Calculated properties

- trigonal RuSF (space group P3m1): rVV10 density of states within about 0.2 eV of the Fermi level 0.832 states/eV per atom, mean Fermi velocity 1.416 10⁵ m/s, spin polarisation near the Fermi level -37.86 %, shear modulus (Hill average) 25.09 GPa, Young's modulus (Hill average) 65.64 GPa, elastic constant C11 158.3 GPa
- B4PAsSb2 (space group Pmm2): PET-OMat-S (machine-learned potential) elastic Debye temperature 560.8 K
- orthorhombic InNbO₄ (indium orthoniobate) (space group Cmmm): GGA-PBEsol volume 12.3 Å³ per atom [experiment: InNbO4 (P2/c): volume 11.96 Å³/atom (diffraction)]
- orthorhombic Pd₂MgCa₂ (space group Immm): r²SCAN volume 22.6 Å³ per atom
- Cs2TiF6 (space group Fm-3m): r²SCAN volume 20.3 Å³ per atom [experiment: Cs2TiF6 (P-3m1): volume 18.59 Å³/atom (295 K, diffraction)]
- hexagonal Au₅Mn (space group P6̄2m): HSE volume 17.4 Å³ per atom
- rhombohedral Ga₃InTe₂Se₂ (space group R3m), (0001) biaxial strain, ε = +1%: HSE06+D3(BJ) (remark: without LO-TO splitting) top optical phonon 297 cm⁻¹
- Na2ZnSnSeTe3 (space group Cm): HISS theoretical band gap 1.28 eV
- tetragonal PdRuGe₂ (space group P4/mmm): LDA density of states within about 0.2 eV of the Fermi level 0.495 states/eV per atom, mean Fermi velocity 5.063 10⁵ m/s
- trigonal PtSn₂S₆ (space group P3̄1m): r2SCAN+rVV10 volume 22.1 Å³ per atom
- tetragonal HgCu₃Ti₄ (space group I4/mmm): GGA-PBEsol density of states within about 0.2 eV of the Fermi level 1.125 states/eV per atom
- trigonal CuPd₂Mg₆ (space group P3̄m1): WC density of states within about 0.2 eV of the Fermi level 0.364 states/eV per atom
- trigonal Ti₂W₂S₇Se (space group P3m1): r2SCAN+D3(BJ) volume 18.8 Å³ per atom
- DyCoSi (space group P4/nmm): PET-OMat-S (machine-learned potential) bulk modulus 90 GPa
- BaSrPdSi (space group R3m): GGA-PBEsol resistivity at 300 K 64.2 μΩ cm
- tetragonal Al₃Ni₂W (space group P4/mmm): PET-OMat-S (machine-learned potential) bulk modulus 173 GPa
- trigonal Zn₃Ba₂ (space group P3̄m1): HSE density of states within about 0.2 eV of the Fermi level 0.632 states/eV per atom
- orthorhombic In₂Ca₃Ge (space group Cmmm): HSE (remark: doubtful) density of states within about 0.2 eV of the Fermi level 0.251 states/eV per atom
- tetragonal HgNa₂F₅ (space group P4/mmm): r²SCAN (remark: without LO-TO splitting) top optical phonon 524 cm⁻¹
- wolframite-type scandium orthoniobate: HSE theoretical band gap 5.20 eV [experiment: band gap 4.8 eV (monoclinic wolframite-type, powder, UV-vis diffuse reflectance)]
- orthorhombic AlZnCuTi (space group Pmmm): BLYP energy of formation -0.24 eV per atom
- LiAgAl2Te2Se2 (space group C2): r2SCAN+rVV10 theoretical band gap 1.89 eV
- tetragonal LiAuZr (space group I4mm), fixed ZrAuCu cell: GGA-PBEsol mean distance to the nearest neighbour 2.728 Å, mean distance from the Li site to its 10 nearest neighbours 2.813 Å
- orthorhombic PdV (space group Pmma), ε_[100] = +0.75%, uniaxial: MEAM (force field) volume 14.4 Å³ per atom